bismuthinite (Bi₂S₃) (-1.5% biaxial strain parallel to (100)) was studied in rev-vdW-DF2, where its mean atomic volume equals 24.6 A^3/atom. When unstrained Bi2S3 (Pnma) is measured, the volume is 25.11 Å³/atom (diffraction).
Within HSE06, ZrNb₃Se₈ (R-3m) (biaxially strained by +2.4% in the (0001) plane, cell otherwise fixed) is found to have an average DOS within approximately ±0.4 eV of the Fermi level of 0.400 states/eV per atom.
Within EAM (force field), Ti₃Pd₅ (P4/mmm) (remark: doubtful: it relaxed to a cell whose proportions differ from the given one's by over 8%) is found to have a Voigt–Reuss–Hill shear modulus of 28.53 GPa, an E_Hill of 80.54 GPa, a C11 of 155.2 GPa, a C12 of 151.3 GPa, a C13 of 148.5 GPa and a C33 of 156.1 GPa.
Within HSE06, Sn₂SiGe₂ (R3m) (+2.4% biaxial strain parallel to (0001)) (remark: doubtful) is found to have a computed direct gap Eg,dir of 0.344 eV.
Within WC, Mn₂AgAl₃ (P4/mmm) (-4.5% [001] uniaxial strain) is found to have a mean atomic volume of 13.6 A^3/atom.
Within HSE06, Na₂AgAuTe₂ (P-6m2) is found to have a formation energy of -0.62 eV per atom.
Cu₄Ni₂SiGeO₁₀ (Cm) (+1.5% [001] uniaxial strain) was studied in PBEsol (remark: doubtful: two programs disagree under PBEsol), where its average DOS within approximately ±0.4 eV of the Fermi level equals 0.338 states/eV per atom.
Within r2SCAN, CaPb4Te5 (I4/m) is found to have a harmonic mean of the directional hole effective masses of 0.217 m_e and a median photon energy hν for optical transitions of 2.611 eV.